Computed values

According to revPBE+D3, InAlO3 in Pm-3m (constrained to the LaAlO3 lattice) has a calculated band gap of 0.00 eV.
At the DFT-HSE06 level, ScZnInO4 in R3m shows a calculated band gap of 3.50 eV.
At the HSE06@PBE level, Mg3Cd2Zn3O8 in P3m1 shows a calculated band gap of 2.18 eV.
According to HSE06@PBE, Ag2CO3 in P2_1/m (strained +2.4% in shear between [100] and [010]) has a calculated band gap of 1.80 eV. In the lab, unstrained Ag2CO3 (monoclinic, P21/m) shows a band gap of 2.5 eV.
At the DFT-PBE level, InAu2Sb3 in P3m1 shows a calculated band gap of 0.00 eV.
At the DFT (LDA) level, Ru7Pt3 in Amm2 (+1.2% strain applied along the [001] axis) shows a calculated band gap of 0.00 eV.
According to DFT-HSE06, CuBO2 in P2_1/c has a calculated band gap of 3.16 eV.
At the DFT (LDA) level, GaAl2Sb3 in I-4m2 shows a calculated band gap of 0.56 eV.
According to DFT-HSE06, Ge4Se3Te in P4mm has a calculated band gap of 0.58 eV.
At the HSE06@PBE level, Rb2SnF6 in P-3 (+3.6% shear strain between [0001] and [1-100]) shows a calculated band gap of 7.48 eV.
At the HSE06@PBE level, YLuTa2O8 in P2 (-1.2% biaxial strain in the (010) plane) shows a calculated band gap of 6.01 eV.
According to PBE0@PBE, Ag2H6SeSO10 in P1 (constrained to the Na2H6SeSO10 lattice) has a calculated band gap of 4.33 eV.
At the PBE0 level, Ti3Se2O4 in C2 shows a calculated band gap of 3.07 eV.
At the DFT-PBEsol level, HgCdSTe in P3m1 (+1.5% [11-20] uniaxial strain, lateral dimensions fixed) (remark: doubtful: the gap is so narrow that the bands may be crossed or inverted) shows a calculated band gap of 0.02 eV.
At the r²SCAN+D3(BJ) level, LiOH in P4/nmm (-1.6% strain applied along the [110] axis) shows a calculated band gap of 5.05 eV.
According to GW (G0W0 from PBE), wurtzite AlSb in P6_3mc (strained +1.5% in shear between [1-100] and [0001]) has a calculated band gap of 1.62 eV. Experiment gives unstrained AlSb (zincblende, F-43m) a band gap of 1.6 eV (0 K).
At the DFT-r2SCAN level, YInN2 in C2/m (R-3m order) shows a calculated band gap of 2.21 eV.
According to DFT-PBEsol, CoPt2Ni2Si4 in P3m1 (+0.5% uniaxial strain along [0001]) has a calculated band gap of 0.00 eV.
According to PBE+D3(BJ), MgSn3Cd2O6 in P4mm (pressure: 4.5 GPa) has a calculated band gap of 0.23 eV.
At the PBEsol+D3 level, MgCdZn2O4 in Amm2 shows a calculated band gap of 0.75 eV.
According to DFT-r2SCAN, ZrNbC2 in P-6m2 has a calculated band gap of 0.00 eV.
According to DFT-r2SCAN, Hf2GeSiTe2 in P-4m2 ((001) in-plane biaxial strain of +3%) (remark: doubtful: it relaxed to a cell whose proportions differ from the given one's by over 8%) has a calculated band gap of 0.00 eV.
According to DFT-PBE, PdPb2 in I4/mcm (-1% biaxial strain in the (001) plane) has a calculated band gap of 0.00 eV. In experiments on unstrained PdPb2 (I4/mcm), the band gap is 0 eV (a metal, no gap).
At the DFT (LDA) level, PtNiAl4 in I422 shows a calculated band gap of 0.00 eV.